Computed values

Within r2SCAN+rVV10, monoclinic Ca5Ag (#12) is found to have a calculated band gap of 0.00 eV.

Within PET-MAD-S 1.6 (machine-learned potential), BaGa4 (I4/mmm) is found to have an energy of formation of -0.53 eV per atom.

tetragonal TaCu2Al(110) surface (#99) (film 8.0 angstroms in thickness) was studied in WC, where its work function equals 4.25 eV.

Substitutional Ti on the Ge site in kesterite-type copper zinc germanium sulfide (site fraction 1/4) was studied in DFT-HSE06, where its calculated widest gap near the Fermi level equals 2.011 eV and its calculated gap between filled and empty levels equals 2.011 eV. In the lab, undoped Cu2ZnGeS4 (I-4) shows a band gap of 2.11 eV (10 K, optical transmission).